Sc2Ge4InGaTe10 (P3m1) by rVV10 => density of states N(E) averaged over approximately E_F ± 0.4 eV 0.355 states/eV per atom
PtHfS4, 2D slab by GGA-PBEsol => a-axis length 3.572 angstrom, b lattice parameter 5.864 angstrom, mean nearest-neighbor separation 2.430 angstrom, distance between the outermost atomic planes 2.958 angstrom, mean separation ⟨d⟩ between platinum and its 6 closest neighbors 2.409 angstrom
wurtzite HgS, (10-10) surface plane, 7.2-Å-thick slab by r²SCAN => γ_surf 0.19 J/m2
Ti3AlC (Pm-3m), neutral C vacancy, 40-atom cell, from the pure elements by SevenNet-l3i5 (machine-learned potential) => energy of formation 1.90 eV
Li2Cu2SeTe (P4mm), neutral Te vacancy, 24-atom cell, from the pure elements by optB88-vdW => energy of formation 2.08 eV
CdSnTe2 (R-3m), (11-20) surface plane, 4.4-Å-thick slab by WC (remark: doubtful: it includes the strain energy of another functional's geometry) => γ_surf 0.28 J/m2
AlInCdO4 (R3m), (11-20) surface plane, 8.4-Å-thick slab by PBE+D3 => E_vac − E_VBM 5.75 eV
CuO (P42/mmc), N substituting for O, 6.25% N by WC => density of states N(E) averaged over approximately E_F ± 0.4 eV 0.536 states/eV per atom
Ni4HfP2 (P42/mnm) by DFT-LDA => density of states N(E) averaged over approximately E_F ± 0.4 eV 0.673 states/eV per atom
L10-ordered GaMn, (101) surface plane, 8.7-Å-thick slab by GGA-PBE => electron work function 4.52 eV
AlGaY2N4 (Cm), (010) surface plane, 5.2-Å-thick slab by r²SCAN => electron affinity χ 2.27 eV
AlGaP2 (P3m1), Si_P defect (next to 3 Al and 1 Ga), 1 in every 18 substituted by PBEsol+D3(BJ) => substitution energy 2.40 eV
alpha-cristobalite GeO2, (001) surface plane, 11.0-Å-thick slab by GGA-PBEsol => electron affinity χ 6.10 eV
Sr2AsH (P4/mmm), Va_H^{0} defect, 32-atom supercell by GGA-PBEsol => average outward relaxation of the first-neighbor shell around the defect 0.085 angstrom, maximum displacement of a host atom from its unrelaxed position 0.085 angstrom
GeSe2 (P-3m1), Cr_Ge defect, 1 in every 9 substituted by SevenNet-0 (machine-learned potential) (remark: doubtful: it includes the strain energy of another functional's geometry) => substitution energy -0.64 eV
3R-Ta2CS2 (R-3m), Bi_S defect, 1 in every 14 substituted by PBE+D3(BJ) => a-axis length 3.257 angstrom, lattice parameter c 26.01 angstrom, ⟨d⟩ from the doped site to its 3 NNs 2.985 angstrom, per-atom volume change ΔV/V_0 3.290 %
jadeite (AlNaSi2O6) (C2/c) by GGA-PBEsol => a-axis length 9.500 angstrom, b lattice parameter 8.613 angstrom, lattice parameter c 5.260 angstrom [observed: a = 9.428, b = 8.565, c = 5.226 Å (single crystal, single-crystal X-ray diffraction, on the paper's own axes)]
Zr2N2ClBr (R3m) by PBE+D3(BJ) => a-axis length 3.619 angstrom, lattice parameter c 28.36 angstrom, mass per unit volume 5.047 g/cm3, mean nearest-neighbor separation 2.362 angstrom, mean interlayer distance 9.454 angstrom
ZrSiC2 (P63mc), (10-10) surface plane, 14.3-Å-thick slab by GGA-PBEsol => calculated E_gap 0.24 eV
nantokite (CuCl), Br_Cl defect, 1 in every 16 substituted by PBEsol+D3(BJ) (remark: doubtful: it includes the strain energy of another functional's geometry) => substitution energy 0.17 eV
Al2GaN3 (P3m1), Cd_Ga defect, 1 in every 4 substituted by PBEsol0 => calculated largest energy gap near the Fermi level 2.470 eV, calculated highest occupied to lowest unoccupied eigenvalue gap 0.000 eV, maximum spin magnetic moment on a single atom 0.250 μB [observed: Al2GaN3 (alloy, P63mc): band gap 4.87 eV (film, optical transmittance and reflectance)]
MgZn2S3 (P3m1), (11-20) surface, 3.9 Å film by DFT-LDA (remark: doubtful: it includes the strain energy of another functional's geometry) => γ_surf 0.63 J/m2
Sn5MgO6, 2D slab by HSE (remark: doubtful) => E_vac − E_VBM 5.99 eV
Tl3Br2I (P-6m2), Va_Tl^{0} defect (next to 3 Br and 3 I), 24-atom supercell by SCAN (remark: doubtful: the moment doesn't fit the electron count, so bands are partly filled on this k-mesh) => net μ_spin per cell 0.667 μB, maximum spin magnetic moment on a single atom 0.069 μB